Calculated properties

PET-OMat-S (machine-learned potential) predicts that CdZnS2 (Pm) (-0.75% equibiaxial strain in (001)) has a volume per atom of 22.9 Å³/atom.

r2SCAN meta-GGA predicts that La2CH2 (I-4m2) (at 8 GPa) has a calculated electronic band gap of 0.00 eV.

GGA-PBE gives W2SiC (P4/mmm) a volume per atom of 13.2 Å³/atom.

r2SCAN meta-GGA predicts that LaBiAl2O6 (P4_2/mcm) (at 4 GPa) has an electron band mass of 0.49 m₀.

In experiments on AsO2 (Pnma), the volume is 13.63 Å³/atom (diffraction). r2SCAN meta-GGA predicts that arsenic dioxide (P4_2/mnm) has a volume per atom of 10.9 Å³/atom.

GGA-PBEsol gives GeBiSbTe4 (C2/m) (-1.6% equibiaxial strain in (001)) a longest Sb bond length in the first coordination shell of 3.218 angstrom and a (001) out-of-plane strain of 2.058 %.

In experiments on unstrained FeF3 (R-3c), the volume is 12.98 Å³/atom (diffraction). PET-OMat-S (machine-learned potential) gives FeF3 (Pm-3m) (+0.8% biaxial strain in the (001) plane) a volume per atom of 15.1 Å³/atom.

GGA-PBEsol gives HfZr3O8 (Pmm2) (under uniaxial strain of +2.4% in the [001] direction, other dimensions fixed) a calculated smallest direct gap of 4.226 eV.

GGA-PBE predicts that Ag2FBr (P4/nmm) has a formation energy from the elements of -0.67 eV per atom.

GGA-PBE predicts that InAlPAs (R3m) (sheared by +6.75% between the [1-100] and [0001] axes) (remark: without LO-TO splitting) has a maximum zone-center phonon frequency (no LO-TO splitting) of 372 cm⁻¹.

When unstrained La2Ti2O7 (P21) is measured, the volume is 12.65 Å³/atom (diffraction). MACE-MPA-0 (machine-learned potential) predicts that pyrochlore La2Ti2O7 (Fd-3m) (+1% biaxial strain in the (001) plane) has a volume per atom of 13.2 Å³/atom.

r2SCAN+rVV10 gives SrAl2HfO6 (P4/mmm) a calculated electronic band gap of 2.60 eV.